Calculations on CGeTiV (P63mc, no. 186) with DFT-r2SCAN (remark: the magnetic order is undecided) yield a magnetization M of 0.12 μ_B/atom.
With DFT-r2SCAN, we obtain for the (12-32) surface of AgCd2Li6 (R-3m, no. 166) an E_vac − EF of 3.14 eV.
Calculations on CdHgSSe (R3m, no. 160) with AFQMC on cohesion (with the RPA's size correction) yield an AFQMC cohesive energy of 2.32 eV/atom and a proportion of the cohesion energy arising from correlation effects of 49 %.
With DFT-r2SCAN, we obtain for CuCd2InSe4 (Cm) an average volume per atom of 26.7 Å^3/atom.
Calculations on the (110) surface of Ga2SSi (I-42d, no. 122) with DFT-r2SCAN yield a surface energy per unit area of 0.76 J/m^2.
Calculations on the (11-23) surface of Ga2Al4O9 (P-3c1) with DFT-r2SCAN yield a surface energy per unit area of 1.93 J/m^2.
Experiment gives BO3Y (Cmcm) a volume of 10.89 Å³/atom (diffraction). With DFT-r2SCAN, we obtain for BO3Y (Cmcm, no. 63) an average volume per atom of 10.9 Å^3/atom.
Calculations on the (0001) surface of GaNaP (P-3m1, no. 164) with DFT-r2SCAN yield a surface energy per unit area of 0.14 J/m^2.